Rb₂O₄ICl (#12) | PBEsol | volume per atom 21 Å3/atom
L12 Ni₃Sn, Na dopant on a Sn site (NaSn), site fraction 1/8 | PET-OMat-S (machine-learned potential) | substitution energy 2.7 eV
PbFe₂P₄O₁₄ (#2), neutral missing O atom (VO) (site 5 of 7), 42-atom supercell, elemental reference states | LDA (remark: not the ground state; doubtful: it includes the strain energy of another functional's geometry) | defect formation energy 4.5 eV
scheelite SrWO4 (I41/a), (101) surface, 14.8 Å film | HSE06 | γ_surf 0.5 J/m²
Nb₅Te₄ (101) (#87), 3.4 Å thick | LDA | DOS within ~0.2 eV of EF 0.588 states/eV per atom
Ge₃Si (#148), Mn dopant on a Si site (MnSi), site fraction 1/16 | PBEsol | DOS within ~0.4 eV of EF 0.201 states/eV per atom | spin polarization near EF -4.79 % | total spin moment ms of the cell 3.554 μB | largest on-site spin moment 2.983 μB
In₂Ga₂N₃As (#8), neutral missing In atom (VIn) (next to 2 N), 32-atom supercell, elemental reference states | HSE06 (remark: doubtful: it includes the strain energy of another functional's geometry) | defect formation energy 0.5 eV
Li₂UBr₆ (#163), 2D form, 2 ML | LDA+U (remark: not the ground state; doubtful) | hole eff. mass (directional harmonic avg.) 2.486 mₑ
RuCo2Al3 (P4/mmm) | MGGAC | DOS within ~0.4 eV of EF 0.363 states/eV per atom
TiCrCl6, sheet | AM05 | work function φ 5.0 eV
Ba₃UAgS₆ (#167) | LDA+U | largest on-site spin moment 1.158 μB
Mn₂Ga₂Sn, (0001)-oriented film, ~15 Å thick, indexed on the ordered crystal's axes, outermost Ga replaced by Cd | PBEsol | ⟨dNN⟩ 2.531 Å | height difference Δz between the highest and lowest atoms 14.16 Å | distance from a substituted site to the nearest host atom in the film 2.738 Å
BaAgGaGe₂ (100) (#119), 6.9 Å thick | optB86b-vdW | work function φ 3.8 eV
Zr₂Ti₂CrN₅ (#160), neutral missing Ti atom (VTi) (site 1 of 2), 40 atoms per supercell | r²SCAN | average outward movement of the atoms coordinating the defect site 0.101 Å | largest displacement magnitude among host-lattice atoms 0.103 Å
CaBiS₂Br (010) (#12), 4.0 Å thick | HSE12 | calculated minimum direct band gap 3.772 eV
WMoS₄ (#38), vanadium dopant on a W site, 25% V doping | LDA | calculated largest eigenvalue gap in the neighborhood of the Fermi level 0.731 eV | calculated HOMO-LUMO gap 0.000 eV [experiment: undoped WMoS4 (alloy, P63/mmc): band gap 1.4 eV (photoluminescence at ambient conditions)]
TiRu5Al4 (P4/mmm), (110) surface, 4.2 Å film | PBEsol | calculated band-gap energy 0.0 eV
LaAu₄AgGa₂ (#166), Pd dopant on an Ag site (PdAg), site fraction 1/4 | HSE06 | DOS within ~0.4 eV of EF 0.313 states/eV per atom
LaAgCuGe₂ (#119) | SevenNet-0 (machine-learned potential) (remark: without LO-TO splitting) | maximum zone-center phonon frequency (no LO-TO splitting) 208 cm⁻¹
TaW2Mo2 (R-3m), (0001) surface, 13.7 Å film | LDA | work function φ 4.3 eV
KCl₃ (#2), Te dopant on a Cl site (TeCl) (4-fold site), site fraction 1/24 | r²SCAN | substitution energy 0.5 eV
CaCuO₂ (#123), Ga dopant on a Cu site (GaCu), site fraction 1/8 | BEEF-vdW | substitution energy -1.8 eV
FeRu₃Al₁₂ (#38) | r²SCAN | formation energy -0.4 eV per atom
Sc2Cu2In (P4/mbm) | LDA | DOS within ~0.2 eV of EF 0.786 states/eV per atom